Within r2SCAN+SOC, ordered In0.5Ga0.25Al0.25As0.75P0.25 (space group Cm) (+2% equibiaxial strain in (001)) is found to have a calculated bandgap of 0.74 eV.

Within DD-RSH-CAM, Cs2SrI3Cl (space group Immm) (lattice parameters set to Cs2CaI3Cl values) is found to have a calculated bandgap of 6.67 eV.

Within mBEEF, InGa2B2P5 (space group R3m) (at a pressure of 1.5 GPa) is found to have a calculated bandgap of 0.67 eV.

Ca2Pd2Zn (space group Immm) was studied in DFT-PBEsol, where its calculated bandgap equals 0.00 eV.

Within MS2, marcasite-type RuAs2 (space group Pnnm) is found to have a calculated bandgap of 0.51 eV. As measured, RuAs2 (Pnnm) has a band gap of 0.69 eV (powder, temperature-dependent resistivity).

Sr2InTaO6 (space group Fm-3m) was studied in DFT-HSE06, where its calculated bandgap equals 5.98 eV. Experiment gives Sr2InTaO6 (P21/c) a band gap of 3.84 eV (powder, diffuse reflectance).

La6InAgZn4 (space group I4/mmm) (ε_[001] = -2.4%, uniaxial) was studied in DFT-HSE06, where its calculated bandgap equals 0.00 eV.

Within DFT (LDA), ordered Sn0.4Ge0.2Si0.4 (space group R-3m) is found to have a calculated bandgap of 0.00 eV.